First-principles data

Q: What does r2SCAN give for cubic AgPdSc₂ [Fm-3m, #225]?
A: The mean atomic volume is 18.8 A^3/atom.

Task: estimate the r2SCAN result for triclinic Al₃Ba₃N₅ [P-1, #2].
Answer: mean atomic volume 16.2 A^3/atom

Task: estimate the r2SCAN result for orthorhombic Al₄Co [Imma, #74].
Answer: mean atomic volume 15.2 A^3/atom

Q: What does r²SCAN+rVV10 give for cubic GeSc₂Te₄ [Fd-3m, #227]?
A: The mean atomic volume is 31.9 A^3/atom.

Q: What does HSE06 give for orthorhombic La₂O₄Zn [Cmce, #64]?
A: The mean atomic volume is 14.0 A^3/atom.

Task: estimate the r2SCAN result for tetragonal Ag₂CuPSe₄ [I-4, #82].
Answer: mean atomic volume 23.3 A^3/atom

Task: estimate the r2SCAN result for orthorhombic AgN₁₂Zr₂₃ [Pmm2, #25] (ISPIN = 1).
Answer: mean atomic volume 16.1 A^3/atom

Q: What does r2SCAN give for hexagonal Cu₃La [P6₃/mmc, #194]?
A: The mean atomic volume is 18.8 A^3/atom.

Task: estimate the r2SCAN result for Cu3Mo2O9 [Pnma].
Answer: mean atomic volume 13.9 A^3/atom
In the lab, Cu3Mo2O9 (Pnma) shows a volume of 13.74 Å³/atom (diffraction).

Task: estimate the r2SCAN result for monoclinic Na₂O₃V [C2/m, #12].
Answer: mean atomic volume 10.7 A^3/atom

Q: What does HSE06 give for tetragonal Be₈Cd₇P₃₂PbSn₁₆ [P-4, #81]?
A: The mean atomic volume is 22.7 A^3/atom.

Q: What does r²SCAN+rVV10 give for monoclinic S₃TiTl₂ [C2/c, #15]?
A: The mean atomic volume is 25.6 A^3/atom.

Q: What does HSE06 give for La8GaAl7O24 [Pm-3m]?
A: The mean atomic volume is 10.9 A^3/atom.

Q: What does r²SCAN+rVV10 give for stibnite Sb2S3 [Pnma]?
A: The mean atomic volume is 24.7 A^3/atom.
In experiments on it, the volume is 24.41 Å³/atom (diffraction).

Task: estimate the r2SCAN result for orthorhombic Pd₂Zn [Pnma, #62].
Answer: mean atomic volume 14.3 A^3/atom

Q: What does r2SCAN give for tetragonal B₂Co₂Nd [I4/mmm, #139]?
A: The mean atomic volume is 12.6 A^3/atom.
Measurements on B2Co2Nd (P-1) find a volume of 12.69 Å³/atom (300 K, diffraction).

Q: What does r²SCAN+rVV10 give for tetragonal thallium indium telluride?
A: The mean atomic volume is 33.0 A^3/atom.
Experimentally, it has a volume of 32.28 Å³/atom (diffraction).

Task: estimate the r²SCAN+rVV10 result for trigonal CF₂Sc₂ [P-3m1, #164].
Answer: mean atomic volume 12.2 A^3/atom

Task: estimate the r2SCAN result for tetragonal AgIn₂Sc [P4/mmm, #123].
Answer: mean atomic volume 21.0 A^3/atom

Task: estimate the r2SCAN result for hexagonal Ni₃Zn₄ [P6₃/m, #176].
Answer: mean atomic volume 11.9 A^3/atom

Q: What does r²SCAN+rVV10 give for orthorhombic AgCs₂NbSe₄ [Fddd, #70]?
A: The mean atomic volume is 34.5 A^3/atom.
As measured, it has a volume of 34.89 Å³/atom (diffraction).

Task: estimate the r²SCAN+rVV10 result for 1T-nickel ditelluride.
Answer: mean atomic volume 22.7 A^3/atom
As measured, NiTe2 (P-3m1) has a volume of 22.94 Å³/atom (diffraction).

Q: What does r2SCAN give for Y4ZnN3 [P63/mmc]?
A: The mean atomic volume is 17.2 A^3/atom.

Q: What does HSE06 give for orthorhombic FeGaMgO₄ [Imma, #74]?
A: The mean atomic volume is 10.3 A^3/atom.